DFT results

Within vdW-DF-C09, Sn2ScNaO6 (R3) is found to have a cell volume per atom of 12.4 A^3/atom.

Al9Cu4Pt2 (P-3m1) was studied in HSE06 (remark: doubtful: it includes the strain energy of another functional's geometry), where its ΔE_f equals -0.53 eV/atom.

Within PBEsol+SOC, Bi2Sc2Rb2Te (I4/mmm) is found to have a computed E_gap of 0.00 eV.

RhCo3Ni2Ga6 (I4/mmm) (on the lattice of RhCo3Ni2Al6) was studied in mBEEF (remark: doubtful), where its maximum spin magnetic moment on a single atom equals 1.164 μB.

SiO2 (I4_1/amd) was studied in LDA, where its computed E_g (direct) equals 7.248 eV. In experiments on SiO2 (P42/mnm), the optical gap is 8.75 eV (single crystal, 290 K, optical absorption threshold).

In4Ga3P5Bi2 (R3m) was studied in r²SCAN, where its D(E) averaged from about 0.4 eV below to about 0.4 eV above E_F equals 0.332 states/eV per atom.

Within CHGNet 0.3.0 (machine-learned potential), Ta2FeBa3O9 (P-3m1) (+1.5% biaxial strain parallel to (0001)) is found to have an E_strain of 3.944 meV atom⁻¹ and an average in-plane normal stress (+ tensile, − compressive) of 2.898 GPa.

EuAgSeF (P4/nmm) was studied in MGGAC, where its spin polarisation near the Fermi level equals 99.43 % and its maximum spin magnetic moment on a single atom equals 6.584 μB.

Zn3Ga2RuLa3 (P-62m) was studied in PBEsol, where its cell volume per atom equals 21.0 A^3/atom.

MnTaSe5 (P2_1/m) was studied in r²SCAN+rVV10 (remark: not the ground state), where its ΔE_f equals -0.72 eV/atom.

Tl2Ta3S6 (R32) was studied in PBEsol, where its ΔE_f equals -1.05 eV/atom.

CoKO2 (P6_3/mmc) was studied in PBEsol, where its computed E_g (direct) equals 1.042 eV.

Within SevenNet-0 (machine-learned potential), Ta2Pt9Ni (P4/mmm) is found to have an incompressibility of 237 GPa.

Fe12Pt3Co (P4/mmm) was studied in r²SCAN, where its computed E_gap equals 0.00 eV.

SnCdPb2Se2S2 (Pm) was studied in r²SCAN (remark: doubtful: it includes the strain energy of another functional's geometry), where its ΔE_f equals -0.58 eV/atom.

Pb4Fe3O8I (P4/mmm) (at 3 GPa) was studied in PBEsol, where its cell volume per atom equals 14.4 A^3/atom.

Zn2HgBa (R3m) was studied in r²SCAN, where its computed E_gap equals 0.00 eV.

Within PBEsol, Ga5AlCu2La2 (Amm2) (+2.4% uniaxial strain parallel to [001]) is found to have a cell volume per atom of 18.8 A^3/atom.

Au5Ga3 (P4/mmm) was studied in PBEsol, where its computed E_gap equals 0.00 eV.

CaH2 (Fm-3m) (+1% biaxial strain parallel to (001)) was studied in r²SCAN0, where its computed E_g (direct) equals 5.234 eV, its E_strain equals 0.719 meV atom⁻¹ and its average in-plane normal stress (+ tensile, − compressive) equals 1.114 GPa.

Rh4NiPtAl6 (C2/m) was studied in HSE06, where its ΔE_f equals -1.19 eV/atom.

Cr8VTaHf2 (P-4m2) was studied in MACE-MPA-0 (machine-learned potential), where its second-order elastic constant C44 equals 71.85 GPa, its Poisson's ratio from the Hill-averaged bulk and shear moduli equals 0.346, its longitudinal sound speed in the polycrystalline material equals 5.152 km s⁻¹, its transverse elastic wave velocity in the polycrystal equals 2.502 km s⁻¹ and its Debye temperature derived from elastic moduli equals 345.6 K.

Within HSE06, Bi2ScSb (Cmc2_1) is found to have a frequency of the lowest Γ-point optical mode (negative values denote imaginary frequencies) of 30.31 1/cm.

Hg2Cd2MgTe5 (Imm2) was studied in evGW0@r²SCAN, where its computed E_gap equals 1.09 eV.

Within PET-OMat-S (machine-learned potential), NbCo4Ru5 (P4/mmm) is found to have a G_VRH of 103.5 GPa, a polycrystalline Young's modulus (Hill) of 270.1 GPa, a second-order elastic constant C11 of 385.9 GPa, a second-order elastic constant C12 of 119.1 GPa, a second-order elastic constant C13 of 184.3 GPa and a second-order elastic constant C33 of 337.3 GPa.

Cd2Na2RbCsO4 (C2) was studied in SCAN, where its computed E_g (direct) equals 1.749 eV.

InSc2Al4N7 (R3m) (-1% biaxial strain in the (0001) plane) was studied in evGW0@r²SCAN, where its computed E_gap equals 2.76 eV.

Within PBEsol, Cd3Pt3Sc2Zr (Amm2) is found to have a D(E) averaged from about 0.2 eV below to about 0.2 eV above E_F of 0.741 states/eV per atom.

IrFeLaSi2 (I-4m2) was studied in MACE-MPA-0 (machine-learned potential) (remark: without LO-TO splitting), where its maximum zone-center phonon frequency (no LO-TO splitting) equals 382 1/cm.

Al5PAs3Sb (Imm2) was studied in r²SCAN, where its cell volume per atom equals 23.6 A^3/atom.

Within HSE06, Sc2Bi2BaSe7 (R32) is found to have a density of 3.963 g/cm^3, a mean NN distance of 2.623 Å, a lattice constant a of 7.174 Å, a unit cell dimension c of 33.78 Å and a mean bond length between the Se site and its 2 nearest neighbours of 2.590 Å.

BaLaAlO4 (I4mm) was studied in PBEsol, where its cell volume per atom equals 13.3 A^3/atom.